formula, symmetry, case, theory, calculated Eg (direct) [eV], measured
trigonal Al2InN3, P3m1, (0001) in-plane biaxial strain of -1.5%, PBE+rVV10L, 1.083, -
zinc-blende gallium monophosphide, F-43m, (001) in-plane biaxial strain of +0.75%, DFT (PBEsol), 1.667, "unstrained GaP (zincblende, F-43m): smallest direct gap = 2.78 eV (300 K)"
fluorite cadmium difluoride, -, under 10 GPa pressure, DFT (PBEsol), 3.534, CdF2 (Fm-3m) at ambient pressure: smallest direct gap = 8.4 eV
zinc-blende carborundum, -, under +1.8% shear between [001] and [110], r2SCAN meta-GGA, 4.948, "unstrained SiC (3C, F-43m): smallest direct gap = 6.0 eV (298 K)"
rock-salt NaCl, -, in the unit cell of AgCl, DFT (PBE), 5.133, unstrained NaCl (Fm-3m): band gap = 8.75 eV
cristobalite-type BPO4, I-4, at 3 GPa, PBE0@PBE, 10.79, -
trigonal Al2ScN3, P3m1, -, GW (G₀W₀@PBE), 4.133, -
KTaO3, Pm-3m, at 10 GPa, HSE06@PBE, 4.619, "KTaO3 (Pm-3m) at ambient pressure: smallest direct gap = 4.35 eV (single crystal, spectroscopic ellipsometry)"
tetragonal ZnCaSbF, P4/nmm, -, HSE06 hybrid DFT, 1.070, -
cubic NaSbF6 (sodium antimony hexafluoride), Fm-3m, "uniaxial strain ∥ [111]: +3%, transverse dimensions constant", DFT (PBEsol), 5.203, -
β-trilithium antimonide, -, +0.8% uniaxial deformation along [110], DFT (PBEsol), 2.375, "Li3Sb (Fm-3m): smallest direct gap = 3.1 eV (film, optical)"
CuAu-ordered AlGaAs2, -, -2.4% uniaxial deformation along [001], GW (G₀W₀@PBE), 1.765, -
tetragonal AlScN2, P4/mmm, +3.6% uniaxial deformation along [110], B3LYP, 2.312, -
beta-dimagnesium silicide, -, -, HSE06 hybrid DFT, 2.603, "smallest direct gap = 2.17 eV (roughly, at 77 K, by reflectivity)"
trigonal Al2GaN3, P3m1, (0001) in-plane biaxial strain of -3%, DFT (PBEsol), 3.034, "Al2GaN3 (alloy, P63mc): band gap = 4.87 eV (film, optical transmittance and reflectance)"
CsCl-type caesium bromide, -, -, GW (G₀W₀@PBE), 6.694, "band gap = 7.3 eV (CsCl type, mostly low-temperature values)"